{"formula": "Tl2GeS3", "sg": "P-1", "case": "neutral S vacancy, S-rich", "xc": "r²SCAN", "defect formation energy [eV]": 1.38}
{"formula": "antiperovskite Li3OCl", "xc": "r2SCAN+rVV10", "net moment [μB per atom]": 0.00}
{"formula": "ZrTaN3(1 1 1) surface", "sg": "Ibca", "xc": "r²SCAN", "adsorption energy of whole H2 in r2SCAN [eV]": -0.16}
{"formula": "AuSn11O24", "sg": "P2/m", "xc": "r²SCAN", "energy of formation [eV per atom]": -1.68}
{"formula": "V3Sb4", "sg": "C2/m", "xc": "r2SCAN+rVV10", "energy of formation [eV per atom]": -0.12}
{"formula": "BiSc6S4", "sg": "Cmcm", "xc": "r2SCAN+rVV10", "net moment [μB per atom]": 0.00}
{"formula": "HfMoAl6(1 0 1) surface", "sg": "P4/mmm", "xc": "r²SCAN", "surface energy [J/m²]": 1.67}
{"formula": "Ag2ZnGeTe2Se2", "sg": "C2", "xc": "the study of doping limits (r2SCAN+rVV10, against HSE06's band edges)", "n-type doping limit below the conduction-band bottom [eV]": 0.30, "p-type doping limit above the valence-band top [eV]": -0.09}
{"formula": "LiScZn17", "sg": "R3m", "xc": "r2SCAN+rVV10", "bulk modulus [GPa]": 91}
{"formula": "thortveitite-type Cd2As2O7", "xc": "HSE", "theoretical band gap [eV]": 3.68}
{"formula": "CaCuIn2", "sg": "Cmcm", "xc": "r²SCAN", "bulk modulus [GPa]": 58}
{"formula": "MgZn4O5(10-10) surface", "sg": "P3m1", "xc": "HSE06, as a correction to r2SCAN+rVV10", "remark": "from the mean of two faces 0.6 eV apart", "ionisation energy by HSE06 [eV]": 6.70, "electron affinity by HSE06 at the most stable face [eV]": 3.94, "expt.": "Zn0.8Mg0.2O (P63mc): electron affinity 3.7 eV (film, UPS and UV-vis Tauc gap)"}